Crystal & Symmetry & System & Method & Remark & Result & observed \\
\hline
HfZr2TiS8 & Pm, no. 6 & isolated sheet, 1 layer & rVV10 & - & calculated band gap E_g 0.71 eV & - \\
BaCa2Mg & - & (110) film, about 12 Å thick (on the ordered crystal's own axes), with La for the outermost Ca & HSEsol & - & E_vac − E_F 2.76 eV & - \\
ordered Na0.8Li0.2I (100) & Immm, no. 71 & 6.7 Å film & r2SCAN+D4 & - & ionization potential (IP) 5.68 eV & - \\
β-Si3N4 & P63/m & Pb substituting for Si, 8.33% Pb & HSE06 & - & calculated widest gap in the density of states around E_F 4.113 eV; calculated HOMO-LUMO gap 4.113 eV & undoped Si3N4 (amorphous): band gap = 5.0 eV (stoichiometric) \\
Sc2S3 & Fddd & Bi substituting for S (site 1 of 2), 1 in 24 & HSE06 & - & calculated widest gap in the density of states around E_F 0.410 eV; calculated HOMO-LUMO gap 0.000 eV; net spin magnetic moment per cell 1 μB; largest on-site spin moment 0.348 μB & undoped Sc2S3 (Fddd): band gap = 2.8 eV \\
VNi (101) & P4/nmm, no. 129 & 10.3 Å film & r2SCAN+rVV10 & - & E_vac − E_F 4.78 eV & - \\
Sr2PtZn3Ga4 & P-4m2, no. 115 & neutral Sr monovacancy, 30-atom cell, from the pure elements & GGA-PBEsol & - & formation energy 3.30 eV & - \\
alpha-Zn3V2O8 & - & substitutional Hg impurity at the Zn site (site 2 of 2), 1 in 6 & rev-vdW-DF2 & - & calculated widest gap in the density of states around E_F 2.442 eV; calculated HOMO-LUMO gap 2.442 eV & undoped Zn3V2O8 (Cmce): band gap = 2.96 eV (powder, UV-vis absorption edge with integrating sphere) \\
Fe7Co & I4/mmm & (100) surface, 7.9 Å film & r²SCAN & - & average DOS within approximately ±0.2 eV of the Fermi level 0.750 states/eV per atom; spin polarization P close to the Fermi level -71.50 %; largest on-site spin moment 3.014 μB & - \\
Sr3In4Ge2 & C2/m, no. 12 & - & r²SCAN & - & formation energy per atom -0.57 eV/atom & - \\
RuNiSi & - & (001) thin film, about 10 Å thick (on the ordered crystal's own axes), with Pd for the outermost Ni & r²SCAN & - & average DOS within approximately ±0.2 eV of the Fermi level 0.801 states/eV per atom & - \\
ScIn3GaN5 & R3m & neutral N vacancy (next to 3 In and 1 Sc), 30-atom cell & r²SCAN & doubtful: the moment doesn't fit the electron count, so bands are partly filled on this k-mesh & net spin magnetic moment per cell 0.875 μB; largest on-site spin moment 0.081 μB & - \\